vdW-DF3-opt2 predicts that SbTeI (antimony telluroiodide) (C2/m) has a cell parameter a of 13.719 Å, a lattice constant b of 4.243 Å, a cell length c of 9.220 Å and a crystallographic angle β of 128.36 degrees. As measured, it has a = 13.698, b = 4.229, c = 9.191 Å (monoclinic, single crystal, single-crystal XRD, on the paper's own axes). AM05 gives Bi2O2Se (bismuth oxyselenide) (I4/mmm) a cell parameter a of 3.878 Å and a cell length c of 12.189 Å. In the lab, it shows a = 3.88, c = 12.16 Å (tetragonal layered). r2SCANh predicts that delafossite palladium cobaltate has a cell parameter a of 2.820 Å and a cell length c of 17.678 Å. In experiments on it, a = 2.831, c = 17.746 Å (delafossite 3R, hexagonal setting, powder X-ray diffraction). vdW-DF2 gives Ag2Lu (I4/mmm) a cell parameter a of 3.800 Å and a cell length c of 9.389 Å. As measured, it has a = 3.628, c = 9.113 Å (MoSi2 type). r2SCAN+D4 gives helvine (Be3Mn4O12SSi3) a cell parameter a of 8.235 Å. In experiments on it, a = 8.29 Å (helvite). HSE06 predicts that rocksalt hafnium nitride (Fm-3m) has a cell parameter a of 4.520 Å. As measured, it has a = 4.52 Å (experimental value quoted from Structure Reports). HSE06+D3 gives hexagonal lanthanum bromide (P63/m) a cell parameter a of 7.831 Å and a cell length c of 4.484 Å. Measurements on it find a = 7.97, c = 4.51 Å (Y(OH)3 type). r2SCAN+D3 predicts that klockmannite copper(II) selenide has a cell parameter a of 3.961 Å and a cell length c of 17.209 Å. In experiments on CuSe (P63/mmc), a = 3.939, c = 17.25 Å (klockmannite (covellite type)).